Computed values

At the PBEsol+D3(BJ) level, Sr2IrH5 (space group I4mm) (uniaxial strain ∥ [001]: +1.2%) shows a computed Eg^dir of 0.734 eV.
At the r²SCAN50+SOC level, RbYS2 (space group P63/mmc) (under biaxial strain of +1.5% in the (10-10) plane) shows a computed Eg^dir of 6.627 eV, an elastic strain energy of 3.687 meV/atom and an average in-plane stress (tensile positive) of 1.425 GPa.
According to LDA, rhombohedral Ca3SiO5 (space group R3m) (+1% uniaxial strain along [0001], other dimensions held) has a computed Eg^dir of 3.205 eV.
According to r²SCAN+rVV10, GeSiC (space group Imm2) (uniaxial strain ∥ [100]: +1.5%) (remark: doubtful: the gap is so narrow that the bands may be crossed or inverted) has a computed Eg^dir of 0.034 eV.
At the r2SCAN level, Ga5P4Sb (space group Imm2) shows a computed Eg^dir of 1.042 eV.
According to rVV10, Hf2SSe3 (space group P-1) has a computed Eg^dir of 0.504 eV. In experiments on Hf2SSe3 (alloy, P-3m1), the band gap is 1.35 eV (300 K, optical absorption edge).
According to revPBE0, KBeAs (space group P-6m2) has a computed Eg^dir of 2.636 eV.
According to evGW@r²SCAN, Cs4SSe (space group P4/mmm) has a computed Eg^dir of 3.897 eV.
At the r²SCAN+D3(BJ) level, Na2BaSrAs2 (space group P-4m2) shows a computed Eg^dir of 1.594 eV.
According to GW (G0W0 from HSE06), NaGaGeO4 (space group I-4) has a computed Eg^dir of 6.793 eV.
According to B1WC, Lu2MoO6 (space group I-42m) has a computed Eg^dir of 5.162 eV.
According to HSE12s, SiGe (space group P-4m2) (uniaxial strain ∥ [100]: +3%) has a computed Eg^dir of 0.741 eV.
At the HSE06 level, Cs2HfBr5I (space group I4mm) (uniaxial strain ∥ [110]: +2%) shows a computed Eg^dir of 3.793 eV.
According to r2SCAN, gallium tantalate (space group F-43m) has a computed Eg^dir of 5.435 eV.
According to SOGGA11, SrCa2O3 (space group P-3m1) (under 6 GPa pressure) has a computed Eg^dir of 3.819 eV.
According to mBEEF, MgScInS4 (space group Imma) has a computed Eg^dir of 1.298 eV.
According to r²SCANh, ScGa5N6 (space group P3m1) (same cell size and shape as ScAl5N6) has a computed Eg^dir of 3.695 eV.
At the HSE06 level, Ba3SrAu2O4I2 (space group Cm) shows a computed Eg^dir of 3.434 eV.
According to revPBE0, MgLu2GeO6 (space group R3) (+2.4% biaxial strain in the (0001) plane, other dimensions held) has a computed Eg^dir of 6.263 eV.
At the DD-r²SCANH level, Al2CS (space group I-42d) shows a computed Eg^dir of 2.990 eV.
At the optB88-vdW level, yttrium indium oxide (space group Pnma) (under biaxial strain of -0.8% in the (010) plane) shows a computed Eg^dir of 2.894 eV.
At the rMGGAC level, CsRbGeBr4 (space group I4mm) (under biaxial strain of +2% in the (110) plane) shows a computed Eg^dir of 1.688 eV.
According to HSE06, Ag2Al2SSe3 (space group C2) has a computed Eg^dir of 2.510 eV.
At the optB88-vdW level, Nb2O2IBr3 (space group P1) shows a computed Eg^dir of 0.720 eV.